Simulation summary

| Crystal | Symmetry | System | Theory | Volume [Å³ per atom] | experiment |
|---|---|---|---|---|---|
| CuNi₂RuFe₂ | C2, No. 5 | spins parallel | DFT (PBEsol) | 11 | - |
| NiCuO₂ | Pmmm, No. 47 | - | DFT (PBEsol) | 10 | - |
| PtPdLa₂Ge₂N₂ | P-4m2, No. 115 | +1.6% uniaxial strain along [110] | r2SCAN meta-GGA | 18 | - |
| Au₂NaAs | Cmcm, No. 63 | - | PET-MAD-S 1.6+D3(BJ) (machine-learned potential) | 22 | - |
| TaInO₄ | Cmcm, No. 63 | -0.8% biaxial strain in the (001) plane | PET-OMAD-S (machine-learned potential) | 15 | unstrained TaInO4 (P2/c): volume = 11.98 Å³/atom (diffraction) |
| ZnV₄C₂As | P-6m2, No. 187 | +0.75% uniaxial strain along [11-20] | HSE12s | 12 | - |
| PbGeSi | P-3m1 | - | r2SCAN meta-GGA | 27 | - |
| LiPtZr₃Hf₃ | R3, No. 146 | - | optPBE-vdW | 21 | - |
| ErRbS₂ | R-3m, No. 166 | at 2 GPa | MACE-MPA-0+D3(BJ) (machine-learned potential) | 25 | ErRbS2 (R-3m) at ambient pressure: volume = 26.67 Å³/atom (293 K, diffraction) |
| Pd5P | C2/m | - | DFT (PBEsol) | 14 | - |
| La2NiGa10 | I4/mmm | +2% biaxial strain in the (100) plane | DFT (PBEsol) | 19 | - |
| Pd2CrTe4 | C2/m | spins parallel | r2SCAN meta-GGA | 24 | - |